When alpha-HScO2 (space group Pnma, no. 62) is calculated with HSE06, the theoretical E_gap is 6.50 eV.

We ran MACE-MPA-0 (machine-learned potential) on PtPbSTe (space group R3m) and found that its formation energy from the elements is -0.22 eV atom⁻¹.

We ran PBE on monoclinic TaNbO5 (space group P21/m, no. 11) (uniaxial [010] strain of -1.2%) and found that its cell length a is 3.886 Å, its unit-cell edge length b is 7.670 Å, its c-axis length is 6.810 Å, its mass density is 5.992 g/cm^3, its average nearest-neighbor distance is 1.919 Å and its d_min(O–first shell) is 1.883 Å.

When Sn3Ge4Te7 (space group C2/m) (+1.5% biaxial strain in the (010) plane) is calculated with PET-MAD-S 1.6 (machine-learned potential), the volume per atom is 29.8 Å^3/atom.

We ran PBE on Zn5S3Se2 (space group Cm) (+3% uniaxial strain along [001]) and found that its volume per atom is 21.9 Å^3/atom.

We ran PBE on tetragonal SnPb3 (space group P-4m2, no. 115) (remark: doubtful) and found that its c-axis length is 6.902 Å.

We ran PET-OMAD-S (machine-learned potential) on AgCu11Al4 (space group P-4m2) (+1.5% biaxial strain in the (001) plane) and found that its strain-induced change in total energy is 1.560 meV/atom and its average in-plane stress (tensile positive) is 1.309 GPa.

We ran PBE on monoclinic Mg5ZnO6 (space group P2/m, no. 10) (uniaxial [001] strain of -1.2%) (remark: without LO-TO splitting) and found that its ω_max(Γ) is 619 cm-1.

We ran vdW-DF-C09 on PbSnO3 (space group Pm-3m) (on the lattice of PbTiO3) and found that its hole effective mass m_h* harmonically averaged over directions is 0.614 m0.

When tetragonal Fe7CoPdNi5 (space group P4mm, no. 99) is calculated with rSCAN, the net magnetic moment μ is 1.79 μ_B/atom.

When SrHfSe3 (space group Pm-3m) is calculated with MACE-MPA-0 (machine-learned potential), the volume per atom is 28.0 Å^3/atom.

When monoclinic Zr4S5Se3 (space group Cm, no. 8) is calculated with SevenNet-0 (machine-learned potential), the bulk modulus K is 30 GPa.

When trigonal Zn2SSe (space group P3m1, no. 156) is calculated with PET-OMat-S (machine-learned potential) (remark: without LO-TO splitting), the ω_max(Γ) is 282 cm-1.

When KBaHfBiO6 (space group F-43m) (at 12 GPa) is calculated with PBE, the cell length a is 8.215 Å, the mass density is 7.905 g/cm^3, the average nearest-neighbor distance is 2.215 Å and the ⟨d_NN⟩ (Hf site, 6-fold coordination) is 2.040 Å.

When CsPbBr3 (Pm-3m) is measured, the volume is 40.45 Å³/atom (diffraction). We ran LDA on cubic CsPbBr3 (space group Pm-3m, no. 221) and found that its volume per atom is 38.8 Å^3/atom.

We ran PBE on orthorhombic Y2BiSbO7 (space group Imma, no. 74) (remark: doubtful) and found that its hole effective mass m_h* harmonically averaged over directions is 1.807 m0.

When rhombohedral CuMnSe2 (space group R-3m, no. 166) is calculated with SevenNet-0 (machine-learned potential), the formation energy from the elements is -0.21 eV atom⁻¹.

When monoclinic Ti5C2N3 (space group C2/m, no. 12) ((001) plane strained biaxially by +1.5%, remaining dimensions unchanged) is calculated with PBE, the density of states within about 0.2 eV of the Fermi energy is 0.365 states/eV per atom, the strain-induced change in total energy is 9.034 meV/atom and the average in-plane stress (tensile positive) is 9.391 GPa.

When rhombohedral Mn2SeTe (space group R3m, no. 160) is calculated with PBE (remark: not the ground state; doubtful), the formation energy from the elements is -0.20 eV atom⁻¹.

When β-PtO2 (-1.2% (001) biaxial strain) is calculated with PBE, the strain-induced change in total energy is 3.924 meV/atom and the average in-plane stress (tensile positive) is -4.434 GPa.

We ran PBEsol on hexagonal Mg2ZnO3 (space group P-6m2, no. 187) and found that its volume per atom is 11.2 Å^3/atom.

As measured, SiC (R3m) has a volume of 10.34 Å³/atom (diffraction). When SiC (space group C2) is calculated with PET-OMat-S (machine-learned potential), the volume per atom is 10.9 Å^3/atom.

Experimentally, Fe0.25Co0.25Ni0.25Pt0.25 (alloy, Fm-3m) has a saturation moment per atom of 1.456 μB (50 K, isothermal magnetization curve). When orthorhombic CoFePtNi (space group Pmmm, no. 47) is calculated with PBE, the net magnetic moment μ is 1.38 μ_B/atom.

We ran MS2 on trigonal PbTiBr6 (space group P312, no. 149) and found that its theoretical E_gap is 1.66 eV.

When orthorhombic WFe2B3 (space group Amm2, no. 38) is calculated with PBE, the density of states within about 0.4 eV of the Fermi energy is 0.633 states/eV per atom, the degree of spin polarisation around E_F is -30.10 % and the highest spin moment of any atom is 1.560 μ_B.

We ran PET-OMat-S (machine-learned potential) on V3Sb2Se3 (space group P-62m) (-1.2% uniaxial strain along [0001]) and found that its strain-induced change in total energy is 0.383 meV/atom and its stress along the uniaxial loading direction (positive for tension) is -0.505 GPa.

When cubic Si3TiO8 (space group P-43m, no. 215) is calculated with MACE-MPA-0 (machine-learned potential), the volume per atom is 8.1 Å^3/atom.

We ran revPBE on trigonal TaNb2P3 (space group P-3m1, no. 164) and found that its density of states within about 0.2 eV of the Fermi energy is 0.725 states/eV per atom.

When ZrO2 (space group P42/nmc) (-2.4% biaxial strain in the (110) plane) is calculated with PBE (remark: doubtful), the hole effective mass m_h* harmonically averaged over directions is 1.422 m0.

When orthorhombic Zn5SSe3Te (space group Imm2, no. 44) is calculated with PBE, the theoretical E_gap is 0.96 eV.

Experimentally, unstrained CaZn2P2 (P-3m1) has a volume of 19.31 Å³/atom (diffraction). We ran PBEsol+D3(BJ) on trigonal CaZn2P2 (space group P-3m1, no. 164) (-1% (0001) biaxial strain) and found that its volume per atom is 17.5 Å^3/atom.

When tetragonal La2FeAlO6 (space group I4/m, no. 87) is calculated with PET-OMat-S (machine-learned potential) (remark: without LO-TO splitting), the ω_max(Γ) is 653 cm-1.